Computed values

1. RuRh (P-6m2): DFT (PBEsol) volume per atom 13.4 A^3/atom
2. TiSiP2 (Pm): HSE06 hybrid DFT volume per atom 14.8 A^3/atom
3. SrMgIrGa (R3m): DFT-LDA volume per atom 22.1 A^3/atom
4. InCu (P63/mmc), at 10 GPa: r2SCAN+SOC volume per atom 16.9 A^3/atom
5. Mg6In2N (Fm-3m): r2SCAN meta-GGA volume per atom 19.0 A^3/atom
6. Ti2RuZn (P4/mmm), [001] axis strained uniaxially by +2%: MS1 volume per atom 14.9 A^3/atom
7. silicon carbide (P42/mnm): vdW-DF3-opt1 volume per atom 10.9 A^3/atom [measured: SiC (R3m): volume = 10.33 Å³/atom (diffraction)]
8. Ti2Ag2C (R-3m): DFT-LDA volume per atom 13.9 A^3/atom
9. Rb2LiYCl6 (Fm-3m): DFT-LDA volume per atom 25.1 A^3/atom
10. Zn3CdO2S2 (C2): OFR2 volume per atom 16.2 A^3/atom
11. zinc selenide (P63mc): PET-OMAD-S (machine-learned potential) volume per atom 22.4 A^3/atom [measured: ZnSe (F-43m): volume = 22.55 Å³/atom (diffraction)]
12. Hf2GeS4Se2 (Cm), [010] axis strained uniaxially by -0.5%: vdW-DF volume per atom 25.5 A^3/atom
13. Cs3Ga3SbAs2H3 (R3): r2SCAN meta-GGA volume per atom 25.8 A^3/atom
14. TlAlPAs (Cc): DFT (PBEsol) volume per atom 24.7 A^3/atom
15. Sr2CdPAs (P21/m): r2SCAN meta-GGA volume per atom 28.5 A^3/atom
16. MnPdCuGe2 (I-4m2): HSE03 volume per atom 16.4 A^3/atom